{"compound": "α-quartz SiO₂", "space_group": "No. 154", "system": "-1% (0001) biaxial strain", "method": "non-SCC DFTB (tight binding)", "remark": "without LO-TO splitting", "highest Γ-point phonon frequency [cm^-1]": 1174, "lab value": "unstrained SiO2 (P3221): highest zone-centre phonon = 1157 cm⁻¹ (1.5 K, infrared reflectivity fit)"}
{"compound": "La2YAlO6", "space_group": "Amm2", "method": "GGA-PBEsol", "cell volume per atom [Å3/atom]": 14.0}
{"compound": "monoclinic PdNiGe₂", "space_group": "No. 11", "method": "PET-OMat-S (machine-learned potential)", "enthalpy of formation [eV per atom]": -0.35}
{"compound": "h-BN", "space_group": "P63/mmc", "system": "-1.5% biaxial strain in the (0001) plane, other dimensions held", "method": "rev-vdW-DF2", "remark": "without LO-TO splitting", "highest Γ-point phonon frequency [cm^-1]": 1430, "lab value": "unstrained BN (hexagonal, AA' stacking, P63/mmc): highest zone-centre phonon = 1367 cm⁻¹ (infrared spectroscopy)"}
{"compound": "tetragonal Na₂Mg₂CS", "space_group": "No. 99", "method": "GGA-PBEsol", "harmonic average of the effective mass of holes over crystal directions [m0]": 0.927}
{"compound": "GeCP2H5I3", "space_group": "Amm2", "method": "GGA-PBE", "average electron effective mass [m0]": 0.50}
{"compound": "LaLuTa2O8", "space_group": "P2", "method": "SCAN", "average electron effective mass [m0]": 1.83}
{"compound": "orthorhombic Pd₂Si", "space_group": "No. 62", "method": "WC", "DOS near E_F (about ±0.4 eV) [states/eV per atom]": 0.196}